Simulation summary

Task: estimate the r2SCANh result for cubic TlBa₂SbO₆ (space group Fm-3m, No. 225) ((001) biaxial strain, ε = -3%).
Answer: calculated lowest direct band-gap energy E_dir 1.393 eV

Task: estimate the r2SCAN50 result for monoclinic TiS₃ (space group P2₁/m, No. 11) (applied [010]–[001] shear of +3%).
Answer: calculated lowest direct band-gap energy E_dir 3.553 eV
As measured, unstrained TiS3 (P21/m) has a band gap of 1.3 eV.

Q: What does ωB97X give for RbYbSe2 (space group P63/mmc) (on the lattice of KYbSe2) (remark: 4f levels left out)?
A: The calculated lowest direct band-gap energy E_dir is 8.195 eV.

Q: What does DFT (r2SCAN) give for CuAu-type InCuS₂?
A: The calculated lowest direct band-gap energy E_dir is 0.351 eV.
In the lab, InCuS2 (chalcopyrite, I-42d) shows a band gap of 1.53 eV (300 K).

Task: estimate the DFT (r2SCAN) result for trigonal Cd₃MgSSe₃ (space group P3m1, No. 156) ((0001)-plane biaxial strain: -4.5%, cell clamped out of plane).
Answer: calculated lowest direct band-gap energy E_dir 1.603 eV

Q: What does DFT-PBEsol give for tetragonal CuPN₂ (space group I-42d, No. 122) ((001)-plane biaxial strain: +2.4%, cell clamped out of plane)?
A: The calculated lowest direct band-gap energy E_dir is 1.978 eV.

Q: What does optB86b-vdW give for Cd2Pb2SSe2Te (space group Amm2)?
A: The calculated lowest direct band-gap energy E_dir is 0.948 eV.

Task: estimate the hybrid DFT (HSE06) result for hexagonal AgBa₂LiP₂ (space group P-6m2, No. 187).
Answer: calculated lowest direct band-gap energy E_dir 1.378 eV

Q: What does GW (G0W0 from HSE06) give for tetragonal TiGeO₄ (space group I-4, No. 82) (keeping the SiGeO₄ lattice)?
A: The calculated lowest direct band-gap energy E_dir is 7.987 eV and the median optical transition energy is 11.71 eV.

Q: What does HSE06+D3(BJ) give for monoclinic C₂H₈N₄O₃ (space group P2₁/c, No. 14) (under an applied pressure of 0.5 GPa)?
A: The calculated lowest direct band-gap energy E_dir is 7.071 eV.

Task: estimate the r2SCAN+D3(BJ) result for triclinic Si₂₀H₄₆N₂O₂Zn₂ (space group P-1, No. 2).
Answer: calculated lowest direct band-gap energy E_dir 3.395 eV

Q: What does r2SCAN+D3(BJ) give for trigonal PtTi₃S₈ (space group P-3m1, No. 164)?
A: The calculated lowest direct band-gap energy E_dir is 0.629 eV.

Task: estimate the DFT-PBEsol result for Mg7Se5Te2 (space group R3m) (+2% uniaxial strain along [11-20]).
Answer: calculated lowest direct band-gap energy E_dir 1.423 eV

Task: estimate the hybrid DFT (HSE06) result for monoclinic V₂ZnO₆ (space group C2, No. 5) (uniaxial strain ∥ [100]: -3%).
Answer: calculated lowest direct band-gap energy E_dir 4.019 eV
In experiments on unstrained V2ZnO6 (C2/m), the smallest direct gap is 2.6 eV (powder, diffuse reflectance).

Q: What does RS-DDH give for tetragonal GaCs₂H₄F (space group P4/mmm, No. 123)?
A: The calculated lowest direct band-gap energy E_dir is 3.610 eV and the median optical transition energy is 10.81 eV.

Task: estimate the HSE06+D3 result for tetragonal BiOBr (space group P4/nmm).
Answer: calculated lowest direct band-gap energy E_dir 3.513 eV and median optical transition energy 6.787 eV
Experimentally, it has a smallest direct gap of 3.0 eV (293 K, optical absorption).

Task: estimate the WC result for Zn4GaAlO7 (space group P63/mmc) (on the lattice of Zn4InAlO7).
Answer: calculated lowest direct band-gap energy E_dir 1.062 eV

Task: estimate the LDA+U result for trigonal AlSc₂AgO₅ (space group P3m1, No. 156).
Answer: calculated lowest direct band-gap energy E_dir 0.448 eV

Task: estimate the HSE06+D3 result for triclinic Sn₄H₆Cl₁₀Si₄ (space group P-1, No. 2).
Answer: calculated lowest direct band-gap energy E_dir 4.268 eV

Task: estimate the hybrid DFT (HSE06) result for orthorhombic Nb₂BaO₆ (space group Pmma, No. 51) ((010) biaxial strain, ε = +0.8%).
Answer: calculated lowest direct band-gap energy E_dir 3.875 eV
Experimentally, unstrained Nb2BaO6 (C2221) has a band gap of 3.84 eV (powder, diffuse reflectance).

Q: What does hybrid DFT (HSE06) give for tetragonal Ag₂BeGeS₄ (space group I-4, No. 82)?
A: The calculated lowest direct band-gap energy E_dir is 2.757 eV and the median optical transition energy is 7.141 eV.

Task: estimate the GW (G0W0 from r2SCAN) result for rhombohedral Ga₄InPAs₄ (space group R3m, No. 160).
Answer: calculated lowest direct band-gap energy E_dir 1.058 eV

Task: estimate the hybrid DFT (HSE06) result for rhombohedral Zn₃CdO₄ (space group R-3m, No. 166) ((0001)-plane biaxial strain: +2%, cell clamped out of plane).
Answer: calculated lowest direct band-gap energy E_dir 1.817 eV and median optical transition energy 8.585 eV
As measured, Zn3CdO4 (alloy, P63mc) has a band gap of 2.46 eV (film, near-band-edge luminescence).

Q: What does DFT (r2SCAN) give for tetragonal NbNa₃O₈ (space group I-42m, No. 121)?
A: The calculated lowest direct band-gap energy E_dir is 3.245 eV.